PdIr5 [#164] / WC / D(E) averaged from about 0.2 eV below to about 0.2 eV above E_F 1.037 states/eV per atom
InAl3PBi3 [Pmm2] / DFT-PBEsol / heat of formation 0.00 eV per atom
W3S2Se2Te2 [#156], (0001) plane strained biaxially by -2% / HSE12s (remark: doubtful: the gap is so narrow that the bands may be crossed or inverted) / calculated bandgap 0.14 eV
Cd6S2Se3Te [#6], uniaxially strained by +0.8% along [001] / GLLB-SC / conduction-band effective mass 0.11 m0
CdPbS2 [#123] / DFT-PBEsol / heat of formation -0.49 eV per atom
neptunium trichloride [#176], uniaxially strained by +1.5% along [0001] / MACE-MPA-0 (machine-learned potential) / cell volume per atom 26.0 Å^3/atom [experiment: unstrained NpCl3 (P63/m): volume = 25.36 Å³/atom (diffraction)]
TiCrSiC3 [#156], with the lattice vectors of WTiSiC3 / DFT-r2SCAN / magnetic moment per atom 0.33 μB per atom
Cu4Ni3Fe [#139], at a pressure of 15 GPa / DFT-PBEsol / magnetic moment per atom 0.45 μB per atom
Ti3NbSi2 [Fmm2] / DFT-r2SCAN / cell volume per atom 15.6 Å^3/atom
Ca2Mg2CsAs3 [#47] / DFT-PBEsol / cell volume per atom 30.6 Å^3/atom
Pb5Mg3S8 [#160] / DFT-HSE06 / calculated smallest direct gap 1.891 eV
HgAg2SiS4 [#31], (001) plane strained biaxially by -3% / DFT-HSE06 / cell volume per atom 21.8 Å^3/atom
CsRb3Na2Li2Te4 [Fmm2] / PBEsol+D3(BJ) / calculated bandgap 2.01 eV
BaFe2Sb4O14 [C2/c] / HLE17 / magnetic moment per atom 0.38 μB per atom
InAlS3 [R3c], +2% biaxial strain in the (0001) plane / GW (G₀W₀@PBE) / calculated bandgap 2.28 eV
AgF2H [#166], (0001) plane strained biaxially by +2% / DFT (LDA) (remark: doubtful) / directionally averaged hole effective mass (harmonic mean) 4.367 m0